According to HSE06, TaCsB2O6 [Pmn21] has a calculated smallest direct gap of 5.29 eV.
According to r2SCAN, Cs3CdH5 (cesium cadmium hydride) [I4/mcm] has a density of 3.85 g/cm3, an energy above the convex hull of competing phases of -6 meV per atom and a crystal binding energy relative to isolated atoms of 1.91 eV/atom.
According to r2SCAN, Li3CuO3 (lithium copper oxide) [P42/mnm] has a density of 3.29 g/cm3, an energy above the convex hull of competing phases of -44 meV per atom and a crystal binding energy relative to isolated atoms of 4.08 eV/atom. Experiment gives Li3CuO3 (P42/mnm) a density of 3.17 g/cm³ (Li3AuO3 type, powder).
At the r2SCAN level, Fe2Ni3Te2O12 [P1] shows a magnetic moment per atom of 0.63 Bohr magnetons per atom.
According to r2SCAN+U, K2NaMnF6 (potassium sodium manganese fluoride) [P4/mnc] has a volume of 14.2 Å3/atom.
According to r2SCAN+rVV10, caesium telluride [Fm-3m] has a ΔE_f of -1.24 eV/atom. In the lab, Cs2Te (Pnma) shows a formation enthalpy of -361.42 kJ/mol (solution calorimetry).
According to r2SCAN+rVV10, CsRhCl3 (cesium rhodium chloride) [Pm-3m] has a calculated bandgap of 0.00 eV.
At the DD-r2SCANH with spin-orbit coupling level, elpasolite caesium sodium bismuth chloride shows a calculated bandgap of 5.17 eV. In experiments on it, the optical gap is 3.1 eV (powder, diffuse reflectance).
At the r2SCAN level, VLiSiO5 [P21/m] shows a volume of 11.2 Å3/atom.
According to r2SCAN, Co8Ti6Ge3Si3 [P3m1] has a magnetic moment per atom of 0.00 Bohr magnetons per atom.
At the HSE06 level, LuLiOF2 [P21/m] shows a calculated bandgap of 6.53 eV.
According to r2SCAN, RhPtGe (rhodium platinum germanide) [Pnma] has a density of 14.07 g/cm3, a crystal binding energy relative to isolated atoms of 5.44 eV/atom and a DOS at the Fermi level of 0.49 per eV per atom.
At the r2SCAN level, BaPtC4N4 [P4/mmm] shows a density of 3.39 g/cm3, an energy above the convex hull of competing phases of 107 meV per atom and a crystal binding energy relative to isolated atoms of 6.01 eV/atom.
At the PBE level, cubic strontium titanium oxide [Pm-3m] (spin polarisation off) shows a density of 4.99 g/cm3 and a crystal binding energy relative to isolated atoms of 6.39 eV/atom. Experimentally, SrTiO3 (Pm-3m) has a density of 5.13 g/cm³ (specific gravity).
At the r2SCAN+rVV10 level, phosphoryl nitride [Fmm2] shows a density of 2.19 g/cm3 and a crystal binding energy relative to isolated atoms of 5.02 eV/atom.
According to r2SCAN+rVV10, yttrium sesquitelluride [C2/m] has a calculated bandgap of 1.03 eV.
According to derived from the RPA on formation and cohesion (on PBEsol's orbitals), anti-ReO3 cuprous nitride has a ΔE_f per N atom (RPA) of 1.11 eV.
According to the learned potential PET-OMat, at its own relaxed structure and not DFT's, the K-La-Co compound K8LaCo [P-3m1] has a volume after relaxation with a machine learning potential of 58.07 Å3/atom, a formation energy from a machine learning potential at its own optimized geometries of 0.022 eV/atom and a MLIP energy above competing phases (MLIP-relaxed structures) of 48 meV per atom.
According to r2SCANh, PbCu2O4 (lead copper oxide) [I41/a] has a maximum local magnetic moment of 0.66 Bohr magnetons, a magnetization of 0.00 T and an energy gain of the FM state over the most stable alternative spin configuration of -2 meV per magnetic atom.
According to PBE, CsVMo2O8 (cesium vanadium molybdenum oxide) [P-3m1] has a volume of 19.9 Å3/atom. As measured, CsVMo2O8 (P-3m1) has a volume of 18.45 Å³/atom (diffraction).
According to r2SCAN, the Sr-Au-Bi compound SrAuBi [P-6m2] has a volume of 30.7 Å3/atom. When SrAuBi (P63/mmc) is measured, the volume is 28.80 Å³/atom (diffraction).
At the derived from r2SCAN and from the RPA on formation and cohesion (on PBEsol's orbitals) level, titanium mononitride shows a random-phase approximation energy of formation relative to the DFT value of 0.21 eV/atom.
According to r2SCAN, the Cs-Hg-Sn compound Cs2HgSn [Cmcm] (spin polarisation off) has a volume of 46.7 Å3/atom.
According to r2SCAN+U, NiMnFeO4 (nickel manganese iron oxide) [Imma] has a magnetic moment per atom of 0.14 Bohr magnetons per atom.
According to r2SCAN+U fit to orders, Monte Carlo, MnInCl3 (manganese indium chloride) [Pm-3m] has an antiferromagnetic ordering temperature T_N by total-energy mapping of 106 K.
According to HSE06, Rb2PdS2 (rubidium palladium sulfide) [Immm] has a calculated smallest direct gap of 2.84 eV.
According to r2SCAN+rVV10, C3Cl6 [Cm] has a ΔE_f of -0.11 eV/atom.
According to PBE, ErPt2 [Fd-3m] has a volume of 18.7 Å3/atom. In experiments on it, the volume is 18.11 Å³/atom (diffraction).
According to HSE06, K3P7S19 [P1] has a calculated bandgap of 2.71 eV.
According to PBEsol against the same mixture, TiCoB [P-62m] (compare: mixture) has a PBEsol energy relative to the mixture of competing phases of -78 meV per atom.
According to r2SCAN, YOs2O6 (yttrium osmium oxide) [P21/m] has a magnetic moment per atom of 0.00 Bohr magnetons per atom.
At the r2SCAN level, Ni8Fe3S12 [P-31m] shows a maximum local magnetic moment of 3.46 Bohr magnetons, a magnetization of 0.21 T, a magnitude of the spin polarization at the Fermi level of 93 % and an energy gain of the FM state over the most stable alternative spin configuration of -125 meV per magnetic atom.